PBE+D3(BJ) run on 2H-stannic sulfide (P-3m1, no. 164), free-standing 2D crystal, thickness 1 layer finished: mean distance to the nearest neighbour = 2.586 Å, height between the outermost atoms = 2.971 Å, lattice constant a = 3.666 Å
PBE run on rhombohedral Al6Zn (R-3m, no. 166), Fe substitutional on Al (site 1 of 3), 1 of 24 replaced finished: lattice constant a = 2.840 Å, lattice constant c = 47.93 Å, mean distance from the doped site to its 12 nearest neighbours = 2.776 Å, change in volume per atom = -2.245 %
PBEsol run on Ga3N2P (P63mc), C substituting for N (site 1 of 2), 25% C finished: density of states within about 0.4 eV of the Fermi level = 0.124 states/eV per atom
PBE run on Cu3Al4 (C2/m) finished: density of states within about 0.4 eV of the Fermi level = 0.341 states/eV per atom
PET-MAD-S 1.6 (machine-learned potential) run on Rb2KScH6 (Fm-3m) finished: formation energy = -0.36 eV/atom
PBEsol run on monoclinic Sn2Si2Ge3C (010) (Cm, no. 8), thickness t = 5.8 Å finished: work function = 4.42 eV
SevenNet-l3i5 (machine-learned potential) run on ilmenite-type NaNbO3 (R-3) finished: volume = 13.5 Å³/atom; vs measured: volume 12.83 Å³/atom (diffraction)
PBE run on monoclinic ordered Si1.5Ge0.5C (Pm, no. 6), Sn substitutional on Ge (site 1 of 2), 1 of 4 replaced finished: lattice constant a = 6.312 Å, lattice constant b = 3.233 Å, lattice constant c = 8.211 Å, mean distance from the doped site to its 4 nearest neighbours = 2.481 Å, change in volume per atom = 3.667 %
PBEsol run on trigonal TiZrHfN3 (P3m1, no. 156), Mo substitutional on Hf, 1 of 4 replaced finished: density of states within about 0.4 eV of the Fermi level = 0.366 states/eV per atom
PBE run on Ruddlesden-Popper barium orthoplumbate (I4/mmm, no. 139) finished: volume = 18.5 Å³/atom; vs measured: volume 17.44 Å³/atom (diffraction)
PBE+D3(BJ) run on 4H-plumbous iodide, free-standing 2D crystal, 2L finished: cleavage energy = 0.20 J/m2
HSE06 run on In6PN5 (P31m), (10-10) surface, 10.9 Å film (remark: doubtful: the step to a band edge, which was taken from another method's bands, may not hold here) finished: ionization energy = 5.37 eV
PBE run on baddeleyite-type titanium(IV) oxide (001), thickness t = 9.9 Å (remark: doubtful: it includes the strain energy of another functional's geometry) finished: surface energy = 0.55 J/m2; vs measured: TiO2 (rutile, P42/mnm): mean surface energy 2.2 J/m² (calorimetry)
LDA run on hexagonal AgLa3SiS7 (P63, no. 173), neutral La self-interstitial, 24-atom supercell finished: calculated widest gap near the Fermi level = 0.592 eV, calculated gap between filled and empty levels = 0.000 eV
LDA run on Cs2HgO2 (I4/mmm), (110) surface, 9.6 Å film finished: ionization energy = 3.88 eV
PET-MAD-S 1.6 (machine-learned potential) run on tetragonal ordered Hf0.25Zr0.75SiS (I4mm, no. 107), neutral missing Zr atom (site 2 of 2), pure-element reservoirs, 24-atom supercell finished: formation energy = 4.51 eV
PBEsol run on MoP2 (Cmc21), (010) surface, 5.6 Å film finished: surface energy = 1.56 J/m2
PBE run on rhombohedral PbEuTe2 (R-3m, no. 166), neutral Pb-on-Eu antisite, 28-atom supercell finished: mean outward shift of the defect site's first shell of neighbours = 0.015 Å, largest shift of a host atom = 0.016 Å
PET-OMat-S (machine-learned potential) run on trigonal In3Ag2 (10-10) (P-3m1, no. 164), thickness t = 8.1 Å finished: surface energy = 0.51 J/m2
PBEsol run on hexagonal ordered Hg0.5Cd0.5S (10-10) (P63mc, no. 186), thickness t = 7.2 Å finished: mean distance to the nearest neighbour = 2.444 Å, distance between the film's outermost nuclei = 6.702 Å, shortest distance between two atoms = 2.402 Å
r2SCAN run on orthorhombic ordered NiGe0.5Si0.5 (010) (Pmc21, no. 26), thickness t = 11.3 Å finished: work function = 4.38 eV
PBE+D3(BJ) run on In3GaTe2Se2 (P3m1), neutral Ga-on-Te antisite (next to 3 In), 32-atom cell, from the pure elements (remark: doubtful) finished: formation energy = 1.82 eV
LDA+U run on tetragonal ordered PbHf0.5Ti0.5O3 (P4mm, no. 99) finished: calculated band gap = 2.06 eV
PBEsol+D3(BJ) run on trigonal ordered AlSe0.5S0.5 (P3m1, no. 156), free-standing 2D crystal, 2L finished: calculated smallest direct gap = 2.415 eV